DFT results

Ag2HgI4 [I-4] (gap: HSE06, wavelength: 450, thickness: 500) was studied in r²SCAN+rVV10 with independent particles and HSE06's gap, at long wavelengths, where its static refractive index in the independent-particle approximation equals 2.28 and its independent-particle birefringence Δn in the long-wavelength limit equals 0.008.
Within DFT-r2SCAN, calcite-type InBO3 is found to have a mass density of 5.49 g/cm3 and a cohesive energy per atom of 5.71 eV per atom.
orthorhombic UPaO5 [Pmma] was studied in r²SCAN+rVV10, where its average volume per atom equals 16.0 Å³ per atom.
Within DFT-r2SCAN, orthorhombic VCa2O4 [Cmce] (remark: the magnetic order is undecided) is found to have a largest local moment of 0.76 μB, a saturation magnetization of 0.14 T, an absolute DOS spin polarization at EF of 100 % and a ferromagnetic stabilization energy relative to the lowest competing magnetic order of 0.3 meV per magnetic atom.
Within DFT-r2SCAN, KCuMnF6 [I-4m2] is found to have an E_form of -2.59 eV per atom.
Within DFT-r2SCAN, tetragonal Fe2S3 [P-4] is found to have a mass density of 3.09 g/cm3, a decomposition energy (negative if stable) of 96 meV/atom and a cohesive energy per atom of 4.08 eV per atom. Measurements on Fe2S3 (phase not stated) find a density of 4.3 g/cm³ (given as specific gravity).
trigonal AlSiTe3 [P-31m] was studied in r²SCAN+rVV10, where its average volume per atom equals 29.3 Å³ per atom.
Within DFT-PBE, Ga2SeS [R3m] is found to have a mass density of 3.85 g/cm3, a decomposition energy (negative if stable) of 11 meV/atom and a cohesive energy per atom of 3.35 eV per atom.
Within DFT-HSE06, monoclinic NbSm6Na9O16 [P2] is found to have a mass density of 5.35 g/cm3 and a decomposition energy (negative if stable) of 40 meV/atom.
tetragonal NiCaSi3 [I4mm] was studied in derived from the RPA on formation and cohesion (on PBEsol's orbitals), where its RPA-calculated energy of formation per atom of calcium equals -2.04 eV.
Within DFT-PBE, triclinic CrNaSiO4 [P1] is found to have an E_form of -2.24 eV per atom.
Within DFT-r2SCAN, cubic PbRh2Gd [Fm-3m] is found to have a magnetic moment per atom of 1.97 μB/atom.
Within DFT-r2SCAN, hexagonal AuEuSb [P63/mmc] is found to have a largest local moment of 6.91 μB, a saturation magnetization of 1.01 T, an absolute DOS spin polarization at EF of 79 % and a ferromagnetic stabilization energy relative to the lowest competing magnetic order of 5 meV per magnetic atom. In the lab, it shows a saturation moment per atom of 2.28 μB (single crystal, in a saturating field, along c, Isothermal magnetization at 2 K).
tetragonal Bi2Lu2O5Br2 [P-4m2] was studied in r²SCANh, where its E_form equals -2.29 eV per atom.
triclinic Co2F7 [P-1] was studied in r²SCAN+U, where its largest local moment equals 3.28 μB, its saturation magnetization equals 0.11 T and its ferromagnetic stabilization energy relative to the lowest competing magnetic order equals -107 meV per magnetic atom.
MnI2 [P42/nmc] was studied in r²SCAN+U+rVV10, where its largest local moment equals 4.50 μB, its saturation magnetization equals 0.00 T and its ferromagnetic stabilization energy relative to the lowest competing magnetic order equals -33 meV per magnetic atom. As measured, MnI2 (trigonal, P-3m1) has an ordered moment of 4.6 μB (for Mn, 1.3 K).
tetragonal Mn2SrSiP [P4/mmm] was studied in DFT-PBE, where its average volume per atom equals 17.4 Å³ per atom.
Within DFT-r2SCAN, orthorhombic Zn2Pd3Sr2Na [Cmcm] is found to have a mass density of 6.00 g/cm3, a cohesive energy per atom of 2.95 eV per atom and a N(EF) of 0.34 per eV per atom.
rhombohedral AuRbF2 [R-3m] was studied in DFT-r2SCAN, where its magnetic moment per atom equals 0.00 μB/atom.
Within HSEsol, chalcopyrite InLiSe2 is found to have an E_form of -1.00 eV per atom.
Within r²SCAN+rVV10, tetragonal AlHg2AgS4 [I-4] is found to have a shear modulus of 16 GPa and a modulus of elasticity of 44 GPa.
Within r²SCAN+rVV10, triclinic ZrCl2 [P-1] is found to have an average volume per atom of 23.6 Å³ per atom. In experiments on ZrCl2 (R3m), the volume is 21.33 Å³/atom (diffraction).
hexagonal PtLuAs [P63/mmc] was studied in DFT-PBE, where its E_form equals -1.11 eV per atom.
orthorhombic Rh4U3Ge4 [Immm] was studied in DFT-r2SCAN, where its average volume per atom equals 18.9 Å³ per atom.